Calculated properties

Within PBEsol, MgZn4S5 [R3m] (+1.5% biaxial strain in the (0001) plane) is found to have a unit-cell parameter a of 3.880 Å, a cell length c of 46.61 Å, a density of 3.657 g cm⁻³, an avg. NN distance rNN of 2.337 Å, a shortest bond length from S to its first coordination sphere of 2.324 Å and a maximum first-shell bond length around sulfur of 2.454 Å.
Within LDA, NaInF4 [R-3m] is found to have a unit-cell parameter a of 3.752 Å, a cell length c of 17.68 Å, a density of 4.939 g cm⁻³ and an avg. NN distance rNN of 2.143 Å.
Within PBE+D3(BJ), Bi2Sb4Se2Te7 [C2/m] is found to have a unit-cell parameter a of 22.09 Å, a lattice constant b of 4.243 Å, a cell length c of 10.18 Å, a density of 7.023 g cm⁻³, an avg. NN distance rNN of 3.003 Å and a β angle of the conventional unit cell of 104.1 °.
CdHgSe2 [P3m1] (+1.5% uniaxial strain along [1-100]) was studied in PBE, where its unit-cell parameter a equals 4.454 Å, its cell length c equals 7.179 Å, its density equals 6.412 g cm⁻³, its avg. NN distance rNN equals 2.700 Å, its shortest bond length from Se to its first coordination sphere equals 2.693 Å and its maximum first-shell bond length around selenium equals 2.720 Å.
TiGeO4 [F-43m] (at 1.5 GPa) was studied in r²SCAN, where its unit-cell parameter a equals 8.125 Å, its density equals 2.285 g cm⁻³, its shortest bond length from Ti to its first coordination sphere equals 1.791 Å, its maximum first-shell bond length around titanium equals 1.791 Å and its ΔV/V0 equals -1.361 %.
Within PBE, Mn4CoGe3 [P-31m] is found to have a unit-cell parameter a of 7.119 Å and a cell length c of 4.911 Å.
Within PBE, AsTe [Fm-3m] is found to have a unit-cell parameter a of 5.923 Å, a density of 6.474 g cm⁻³, an avg. NN distance rNN of 2.962 Å, a shortest bond length from As to its first coordination sphere of 2.962 Å and a maximum first-shell bond length around arsenic of 2.962 Å.
Experimentally, Mo4GaSe8 (F-43m) has a = 10.16 Å (diffraction). Mo4GaSe8 [F-43m] was studied in PBE, where its unit-cell parameter a equals 10.29 Å, its density equals 6.621 g cm⁻³ and its avg. NN distance rNN equals 2.465 Å.
As measured, Lu2Si2O7 (C2/m) has a = 6.762, b = 8.835, c = 4.711 Å (293 K, X-ray diffraction, on the paper's own axes). As measured, unstrained Lu2Si2O7 (thortveitite type, monoclinic, C2/m) has a density of 6.23 g/cm³. Lu2Si2O7 [C2/m] (-1.2% uniaxial strain along [100]) was studied in PBEsol, where its unit-cell parameter a equals 6.664 Å, its lattice constant b equals 8.871 Å, its cell length c equals 4.765 Å, its density equals 6.248 g cm⁻³, its avg. NN distance rNN equals 1.737 Å and its shortest bond length from O to its first coordination sphere equals 1.629 Å.
Li5TiNAs2 [P4/mmm] was studied in r²SCAN, where its unit-cell parameter a equals 5.554 Å, its cell length c equals 3.997 Å, its density equals 3.318 g cm⁻³ and its avg. NN distance rNN equals 2.205 Å.
In experiments on CuSbS2 (orthorhombic, Pnma), the density is 4.98 g/cm³. Within r²SCAN, CuSbS2 [R3m] is found to have a unit-cell parameter a of 3.743 Å, a cell length c of 21.65 Å, a density of 4.730 g cm⁻³ and an avg. NN distance rNN of 2.365 Å.
Within PBE+U, Ba5EuAu20Zn2 [Pmm2] is found to have a unit-cell parameter a of 6.798 Å, a lattice constant b of 16.51 Å and a cell length c of 5.962 Å.
Within PBE, Ba2TiSnO6 [P4/mmm] (-1% biaxial strain in the (001) plane) is found to have a unit-cell parameter a of 4.078 Å, a cell length c of 8.255 Å, a density of 6.498 g cm⁻³, an avg. NN distance rNN of 2.185 Å, a shortest bond length from Ti to its first coordination sphere of 1.982 Å and a maximum first-shell bond length around titanium of 2.039 Å.
Within PBE, NbWTi2O8 [Imm2] (-1% uniaxial strain along [010]) is found to have a unit-cell parameter a of 6.718 Å, a lattice constant b of 6.718 Å, a cell length c of 5.963 Å, a density of 6.176 g cm⁻³, an avg. NN distance rNN of 1.990 Å and a shortest bond length from Ti to its first coordination sphere of 1.988 Å.
Within PBE, Na6MnAs3P [P6_3mc] is found to have a unit-cell parameter a of 9.367 Å and a cell length c of 7.064 Å.
InGaAl2O6 [R3] (-1.2% biaxial strain in the (0001) plane) was studied in PBEsol, where its unit-cell parameter a equals 4.960 Å, its cell length c equals 13.45 Å, its density equals 5.814 g cm⁻³, its avg. NN distance rNN equals 1.898 Å, its shortest bond length from Al to its first coordination sphere equals 1.862 Å and its maximum first-shell bond length around aluminum equals 1.977 Å.
As measured, Na2S (fluorite, Fm-3m) has a density of 1.86 g/cm³ (pycnometric). Within PBE, Na2S [P6_3/mmc] is found to have a unit-cell parameter a of 4.683 Å, a density of 2.054 g cm⁻³ and an avg. NN distance rNN of 2.860 Å.
TaReSe3Te [P3m1] (at 1.5 GPa) was studied in PBE+D3(BJ), where its unit-cell parameter a equals 3.419 Å, its cell length c equals 12.39 Å, its density equals 9.685 g cm⁻³, its avg. NN distance rNN equals 2.581 Å, its shortest bond length from Re to its first coordination sphere equals 2.524 Å and its maximum first-shell bond length around rhenium equals 2.526 Å.
Within PBEsol, Ti2SiGe [Pmmm] (-1% uniaxial strain along [001]) is found to have a unit-cell parameter a of 3.637 Å, a lattice constant b of 3.773 Å, a cell length c of 4.319 Å, a density of 5.505 g cm⁻³, an avg. NN distance rNN of 2.620 Å and a shortest bond length from Ge to its first coordination sphere of 2.620 Å.
Ag3LiS2 [Ibam] (-0.75% uniaxial strain along [100]) was studied in PBEsol, where its unit-cell parameter a equals 6.741 Å, its lattice constant b equals 11.89 Å, its cell length c equals 6.192 Å, its density equals 5.283 g cm⁻³, its avg. NN distance rNN equals 2.355 Å and its shortest bond length from Li to its first coordination sphere equals 2.419 Å.
In4PAs3 [Amm2] was studied in PBEsol, where its unit-cell parameter a equals 4.269 Å, its lattice constant b equals 8.541 Å, its cell length c equals 12.06 Å, its density equals 5.401 g cm⁻³ and its avg. NN distance rNN equals 2.594 Å.
As measured, SiO2 (P6222) has a = 5.02, c = 5.48 Å (β-quartz, single crystal, high-temperature phase, stable above 573 C) and a density of 2.53 g/cm³ (β-quartz). beta-quartz SiO2 was studied in PBEsol, where its unit-cell parameter a equals 5.083 Å, its cell length c equals 5.563 Å, its density equals 2.405 g cm⁻³ and its avg. NN distance rNN equals 1.616 Å.
Within PBE, V4InC3 [P6_3/mmc] is found to have a unit-cell parameter a of 2.961 Å, a cell length c of 23.42 Å, a density of 6.623 g cm⁻³, an avg. NN distance rNN of 2.152 Å, a shortest bond length from V to its first coordination sphere of 1.997 Å and a maximum first-shell bond length around vanadium of 2.104 Å.
Within r²SCAN, SnWO5 [Pmn2_1] is found to have a unit-cell parameter a of 3.802 Å, a lattice constant b of 3.870 Å, a cell length c of 13.38 Å, a density of 6.455 g cm⁻³, an avg. NN distance rNN of 1.883 Å and a shortest bond length from Sn to its first coordination sphere of 1.934 Å.
Within PBEsol, SnSi5C2Ge4 [Pm] is found to have a unit-cell parameter a of 7.405 Å, a lattice constant b of 3.055 Å, a cell length c of 9.388 Å, a density of 4.498 g cm⁻³, an avg. NN distance rNN of 2.159 Å and a β angle of the conventional unit cell of 94.25 °.
Within PBE+U, MgNiMn3O8 [R-3m] is found to have a unit-cell parameter a of 5.876 Å and a cell length c of 14.64 Å.
Within PBE+U, Cr4OF11 [C2] is found to have a unit-cell parameter a of 9.369 Å, a lattice constant b of 5.114 Å, a cell length c of 8.772 Å and a β angle of the conventional unit cell of 107.4 °.
WSnO4 [P4/mmm] was studied in PBE, where its unit-cell parameter a equals 3.561 Å, its cell length c equals 5.124 Å, its density equals 9.370 g cm⁻³, its avg. NN distance rNN equals 2.158 Å, its shortest bond length from O to its first coordination sphere equals 2.140 Å and its maximum first-shell bond length around oxygen equals 2.749 Å.
Ho2Co3Si10 [P4/mbm] was studied in PBE, where its unit-cell parameter a equals 8.320 Å and its cell length c equals 6.439 Å.
Within PBEsol, BAl3Sb4 [Pmm2] (at 3 GPa) is found to have a unit-cell parameter a of 3.682 Å, a lattice constant b of 5.319 Å, a cell length c of 9.504 Å, a density of 5.164 g cm⁻³, an avg. NN distance rNN of 2.518 Å and a shortest bond length from Sb to its first coordination sphere of 2.266 Å.
Within PBE, HfTiSi4 [Amm2] (+3% biaxial strain in the (001) plane) is found to have a unit-cell parameter a of 3.725 Å, a lattice constant b of 3.721 Å, a cell length c of 13.81 Å, a density of 5.876 g cm⁻³, an avg. NN distance rNN of 2.597 Å and a shortest bond length from Si to its first coordination sphere of 2.449 Å.
Experimentally, ZrCo2 (Fd-3m) has a = 6.901 Å (MgCu2 (C15) type) and a density of 8.46 g/cm³. Within PBEsol, ZrCo2 [Fd-3m] is found to have a unit-cell parameter a of 6.803 Å, a density of 8.824 g cm⁻³ and an avg. NN distance rNN of 2.543 Å.